Computed values

Crystal; Symmetry; Case; Method; Result; measured
aluminum nitride; -; (10-10) slab, t_film = 13.5 Å; PBE; surface energy per unit area 2.17 J/m²; -
ordered RuGe0.5Si0.5; Pmn2_1, No. 31; (100) slab, t_film = 8.9 Å; PBEsol; surface energy per unit area 2.16 J/m²; -
Pt; Fm-3m; -; LDA; V/N 14.7 Å³ per atom; volume = 15.09 Å³/atom (diffraction)
ordered Ga0.8Al0.2As0.8Sb0.2; Cm, No. 8; (010) slab, t_film = 4.1 Å; PBEsol; "mean nearest-neighbour distance 2.420 angstrom; vertical distance between the film's topmost and bottommost nuclei 3.167 angstrom; minimum nearest-neighbour distance 2.393 angstrom"; -
PdAu2; -; (001) slab, film thickness ~12 Å; revPBE; calculated band gap 0.00 eV; -
massicot (lead monoxide); -; silver substituting for lead, sublattice concentration 1/16; rVV10; "calculated width of the largest electronic gap close to EF 1.341 eV; calculated HOMO-LUMO gap 0.170 eV"; undoped PbO (orthorhombic beta, Pbcm): band gap = 2.5 eV
Ge2Sn; P-3m1, No. 164; neutral germanium vacancy (next to 3 Ge and 1 Sn), 24-atom host supercell; PBE; electronic DOS in a window of about ±0.4 eV centered on the Fermi energy 0.314 states/eV per atom; -
TaZrCu; I4mm, No. 107; (100) slab, t_film = 5.8 Å; PBEsol; surface energy per unit area 2.28 J/m²; -